Calculated properties

## NaPtSi (P2_13)
r2SCAN results
volume per atom: 21.7 Å³/atom

## Na7NbSiSe8 (P1)
r2SCAN results
mass density: 3.34 g/cm^3

## LiTiVO4 (Imma)
r2SCAN results
largest local moment: 1.40 μ_B
magnetisation μ_0M: 0.00 T

## ScIrF6 (Fm-3m)
r2SCAN results
magnetic moment: 0.00 Bohr magnetons per atom

## SrCaCdP2 (P3m1)
r²SCANh results
volume per atom: 26.0 Å³/atom

## TiNiGa (P-62m)
PBE results
volume per atom: 14.0 Å³/atom
expt.: volume 14.08 Å³/atom (diffraction)

## Y2Mg2Ru (I4/mmm)
PBE results
mass density: 4.52 g/cm^3
ΔE vs. competing phases: -7 meV atom⁻¹
cohesive energy of the solid: 3.86 eV per atom
D(E_F): 0.54 per eV per atom

## tetraboron carbide (B4C) (Cm)
r2SCAN results
magnetic moment: 0.00 Bohr magnetons per atom

## K3As11 (R3)
HSE06 results
calculated minimum direct band gap: 1.93 eV

## KReO4 (I41/a)
r2SCAN results
volume per atom: 16.9 Å³/atom
expt.: volume 16.92 Å³/atom (diffraction)

## CaFeO2 (I4_1/amd)
HSE06 results
calculated E_g: 3.14 eV

## Li6Ni13Si6O32 (P-1)
r²SCAN+U results
remark: the magnetic order is undecided
largest local moment: 1.68 μ_B
magnetisation μ_0M: 0.41 T
abs((N_↑ − N_↓)/(N_↑ + N_↓)) at E_F: 100 %

## InVMoO7 (R3)
PET-MAD, Reuss's bound at 300 K (on a structure that the potential relaxed and DFT didn't) results
MLIP-predicted bulk modulus (Reuss average) at 300 K: 15 GPa

## Bi2Ge2Po2Te3 (P3m1)
r²SCAN+D4 results
calculated E_g (freestanding monolayer): 0.86 eV

## KAlSiS4 (I222), element: S
r2SCAN results
mean screening shift of the S 2p3/2 core level: 1.34 eV

## CaHg3 (P6_3/mmc)
r2SCAN results
magnetic moment: 0.00 Bohr magnetons per atom